First-principles data

compound	space group	system	functional	heat of formation [eV atom⁻¹]	expt.
KTl7U2O10	P1	-	DFT (r2SCAN)	-1.90	-
Pb2BiTe4 (lead bismuth telluride)	C2/m	-	r²SCAN+rVV10	-0.31	-
Ni4Ga2Ge5 (nickel gallium germanide)	R-3m	-	DFT (r2SCAN)	-0.20	-
Rb2BaSi2Te2O12	R-3	-	r²SCAN+rVV10	-2.13	-
CaMg7B16 (calcium magnesium boride)	P6/mmm	-	DFT (r2SCAN)	-0.17	-
titanium dioxide (TiO2)	Fd-3m	-	DFT (r2SCAN)	-3.13	TiO2 (phase not stated): formation enthalpy -944.7 kJ/mol (298 K)
palladium(II) fluoride (PdF2)	I4/m	-	DFT (r2SCAN)	-1.35	PdF2 (P42/mnm): formation enthalpy -495 kJ/mol (at 298 K, by solution calorimetry)
indium(I) chloride (InCl)	Ibam	-	r²SCAN+rVV10	-0.98	InCl (cubic, P213): formation enthalpy -186 kJ/mol
CsGdRu4Si2As2	P4/mmm	-	DFT (r2SCAN)	-0.74	-
Ga2P3N7	P21212	-	DFT (r2SCAN)	-0.36	-
VNi5Zn2 intermetallic	I4/mmm	-	DFT (r2SCAN)	-0.23	-
neodymium(III) oxide (Nd2O3)	R-3c	-	hybrid DFT (HSE06)	-3.41	Nd2O3 (hexagonal, P-3m1): formation enthalpy -432.1 kcal/mol, or -3.748 eV/atom (298 K)
Cs3Ca2F7	I4/mmm	-	r²SCAN+rVV10	-3.65	-
rutile hafnia	-	-	hybrid DFT (HSE06)	-3.60	HfO2 (phase not stated): formation enthalpy -1110 kJ/mol, or -3.85 eV/atom
MnAuTe4 (manganese gold telluride)	P21/c	-	DFT (r2SCAN)	-0.18	-
Cs6SiTeF8	Fm-3m	-	r²SCAN+rVV10	-2.94	-
SrMg16Zn15Te32 (strontium magnesium zinc telluride)	P-42m	-	HSEsol	-0.81	-
LiCu2TaSe4 (lithium copper tantalum selenide)	P-42m	-	DFT (r2SCAN)	-0.80	-
zirconium ditelluride (ZrTe2)	P-31c	-	r²SCAN+D4	-1.04	ZrTe2 (P-3m1): formation enthalpy -294.1 kJ/mol (powder, 298.15 K, fluorine combustion calorimetry)
Sc2W5B7 (scandium tungsten boride)	Cmcm	-	DFT (r2SCAN)	-0.54	-
WNiP8 (tungsten nickel phosphide)	P-31c	-	DFT (r2SCAN)	-0.27	-
LiMg5Nb5O21S	P1	no spin	r²SCANh	-2.75	-
TaPtAl	Imma	-	DFT (r2SCAN)	-0.74	-
zinc hexafluorogermanate (ZnGeF6)	R-3	-	r²SCAN+rVV10	-2.69	-
TlTaN2 (thallium tantalum nitride)	Pbca	no spin	DFT (r2SCAN)	-0.69	-
Ti10Nb2Mo4N15 (titanium niobium molybdenum nitride)	I4/mmm	-	DFT (r2SCAN)	-1.49	-
TiZnSb (titanium zinc antimonide)	P4/nmm	-	DFT (r2SCAN)	-0.17	-
ordered Ba0.5Ca0.5ZrO3	Pmn21	-	DFT (r2SCAN)	-3.56	-
Zn3Mg17Nd3Sr3Li3	R3m	-	DFT (r2SCAN)	-0.11	-
TlAg6V5F36	C2/m	-	DFT (r2SCAN)	-2.38	-
CaY2ZrS6 (calcium yttrium zirconium sulfide)	C2/m	-	r²SCAN+rVV10	-2.23	-
La2Y5Hf6N15	Cm	-	DFT (r2SCAN)	-1.90	-